Simulation summary

According to r²SCAN+rVV10, Mn<sub>4</sub>O<sub>3</sub>Se (P-4m2) has an average volume per atom of 14.7 Å3/atom.
According to r2SCAN, LiKTe (F-43m) has a net magnetic moment μ of 0.00 μB per atom.
According to r2SCAN, Th<sub>2</sub>SrRa<sub>3</sub>O<sub>8</sub> (Cm) has a density of 7.95 g/cc, a ΔE vs. competing phases of 56 meV/atom and a cohesive energy E<sub>c</sub> of 6.19 eV atom⁻¹.
At the r2SCAN level, FeHfP (P-62m) (non-spin-polarized) shows a density of 10.91 g/cc, a cohesive energy E<sub>c</sub> of 5.67 eV atom⁻¹ and a Fermi-level density of states of 0.705 per eV per atom.
At the PBE level, Co<sub>2</sub>CaSi<sub>2</sub> (I4/mmm) shows a net magnetic moment μ of 0.00 μB per atom.
According to HSE06, IrBS3 (C2/m) has a calculated smallest valence-to-conduction band separation at the same k-point of 1.10 eV.
According to HSE06, GaTlO<sub>2</sub> (P4<sub>1</sub>2<sub>1</sub>2) has a calculated smallest valence-to-conduction band separation at the same k-point of 3.66 eV.
According to r²SCAN+D4, α-silver antimony disulfide (C2/c) has an average volume per atom of 23.4 Å3/atom. As measured, it has a volume of 23.17 Å³/atom (diffraction).
According to r²SCAN+rVV10, Cu<sub>3</sub>Pt<sub>2</sub>Gd (R3m) has a density of 13.47 g/cc, a ΔE vs. competing phases of 39 meV/atom, a cohesive energy E<sub>c</sub> of 5.36 eV atom⁻¹ and a Fermi-level density of states of 0.30 per eV per atom.
According to r2SCAN, GdSb<sub>2</sub>O<sub>4</sub>I (P4/mmm) has an incompressibility of 76 GPa.
At the r2SCAN level, Tl2ZnCl4 (I-42m) shows a density of 4.95 g/cc, a ΔE vs. competing phases of 34 meV/atom and a cohesive energy E<sub>c</sub> of 2.82 eV atom⁻¹.
According to HSE06, BiLiO<sub>2</sub> (Ibam) has a calculated smallest valence-to-conduction band separation at the same k-point of 3.23 eV.